Computed values

compound & space group & case & expt. & theory & remark & result \\
\hline
YVB₄ & P6/mmm, no. 191 & - & - & MS1 & - & D(E) averaged from about 0.2 eV below to about 0.2 eV above EF 0.206 states/eV per atom \\
TiMoGe2 & Imm2 & - & - & DFT (r2SCAN) & - & D(E) averaged from about 0.2 eV below to about 0.2 eV above EF 0.646 states/eV per atom; average Fermi velocity 4.049 10⁵ m/s; Drude ħω_p (rms average over x, y and z) 4.850 eV; orientationally averaged ρλ figure of merit 10.94 10⁻¹⁶ Ω m² \\
TiNbCN & Pmma, no. 51 & - & - & OFR2 & - & D(E) averaged from about 0.2 eV below to about 0.2 eV above EF 0.338 states/eV per atom \\
SrPt₂Zn₃ & P6/mmm, no. 191 & strained +3.38% in shear between [112̄0] and [11̄00] & - & DFT (LDA) & - & D(E) averaged from about 0.2 eV below to about 0.2 eV above EF 0.353 states/eV per atom \\
TaCr2 & Fd-3m & - & - & BEEF-vdW & - & D(E) averaged from about 0.2 eV below to about 0.2 eV above EF 1.041 states/eV per atom \\
VSCl & C2/m & - & - & rVV10+SOC & - & D(E) averaged from about 0.2 eV below to about 0.2 eV above EF 0.571 states/eV per atom; maximum atom-resolved spin moment 0.417 Bohr magnetons; maximum absolute site-resolved orbital moment m_orb 0.015 Bohr magnetons \\
SrRuIrSe₆ & P312, no. 149 & - & - & WC & - & D(E) averaged from about 0.2 eV below to about 0.2 eV above EF 0.457 states/eV per atom \\
TiNbVBi & I4/mmm, no. 139 & -1% (100) biaxial strain & - & DFT (r2SCAN) & - & D(E) averaged from about 0.2 eV below to about 0.2 eV above EF 0.717 states/eV per atom; strain energy 3.053 meV per atom; ⟨σ∥⟩ (tension positive) -2.689 GPa \\
AlB2-type niobium diboride & - & +1.6% (101̄0) biaxial strain & - & MS2 & - & D(E) averaged from about 0.2 eV below to about 0.2 eV above EF 0.362 states/eV per atom; average Fermi velocity 8.123 10⁵ m/s; strain energy 9.169 meV per atom; ⟨σ∥⟩ (tension positive) 9.791 GPa \\
TaCu₂ & Immm, no. 71 & - & - & rVV10 & - & D(E) averaged from about 0.2 eV below to about 0.2 eV above EF 0.413 states/eV per atom; average Fermi velocity 4.553 10⁵ m/s \\
MoPtAl₂ & P4/mmm, no. 123 & -1% (001) biaxial strain & - & rSCAN & - & D(E) averaged from about 0.2 eV below to about 0.2 eV above EF 0.706 states/eV per atom; average Fermi velocity 3.038 10⁵ m/s; strain energy 0.683 meV per atom; ⟨σ∥⟩ (tension positive) -0.583 GPa \\
Ru6AlSi & P4/mmm & - & - & optB88-vdW & - & D(E) averaged from about 0.2 eV below to about 0.2 eV above EF 1.665 states/eV per atom \\
Heusler MnRu₂Sn & - & - & ordered moment 3.4 μB (for Mn, 15 K, neutron powder diffraction) & HISS & not the ground state & D(E) averaged from about 0.2 eV below to about 0.2 eV above EF 0.700 states/eV per atom; spin polarization ratio near the Fermi energy 68.90 %; maximum atom-resolved spin moment 4.240 Bohr magnetons \\
TaNi5 & F-43m & +2.4% uniaxial strain along [111], other dimensions held & - & DFT (r2SCAN) & - & D(E) averaged from about 0.2 eV below to about 0.2 eV above EF 0.720 states/eV per atom; strain energy 8.121 meV per atom; uniaxial normal stress (compression negative) 9.100 GPa \\
YGa₂Ge₂ & I4/mmm, no. 139 & - & - & BEEF-vdW & - & D(E) averaged from about 0.2 eV below to about 0.2 eV above EF 0.356 states/eV per atom \\
MgTi₂Pt₂ & Immm, no. 71 & - & - & WC & - & D(E) averaged from about 0.2 eV below to about 0.2 eV above EF 0.910 states/eV per atom; spin polarization ratio near the Fermi energy 34.32 %; maximum atom-resolved spin moment 0.336 Bohr magnetons \\